First-principles data

crystal & symmetry & system & theory & remark & result & measured \\
\hline
(100)-oriented InGaTe5 surface & I-4, no. 82 & 4.0 Å film & DFT-LDA & doubtful: the cell's symmetry or starting geometry may have kept it from a lower structure & workfunction 4.89 eV & - \\
TaNb3Co8 & R3m, no. 160 & - & r²SCAN & - & formation energy per atom -0.01 eV atom⁻¹ & - \\
Sc2AlGa3As6 & P31m, no. 157 & - & GGA-PBEsol & - & K0 63 GPa & - \\
(110)-oriented HfTi2N3 surface & I4/mmm, no. 139 & 6.5 Å film & GGA-PBE & doubtful: it includes the strain energy of another functional's geometry & surface energy σ 1.26 J/m2 & - \\
InGaAlP3 & C222_1, no. 20 & - & GGA-PBE & doubtful: it includes the strain energy of another functional's geometry & formation energy per atom -0.44 eV atom⁻¹ & - \\
(0001)-oriented dhcp Al surface & - & 4.7 Å film & MACE-MPA-0 (machine-learned potential) & - & surface energy σ 0.69 J/m2 & Al (Fm-3m): mean surface energy = 1.14 J/m² (in ultra high vacuum or helium) \\
zincite (ZnO) & - & (10-10) surface, 5.7 Å film & GGA-PBE & - & electron affinity (EA) 4.52 eV & electron affinity = 4.6 eV ((10-10) face) \\
KNaTaAsO6 & F-43m, no. 216 & - & r²SCAN & - & formation energy per atom -2.18 eV atom⁻¹ & - \\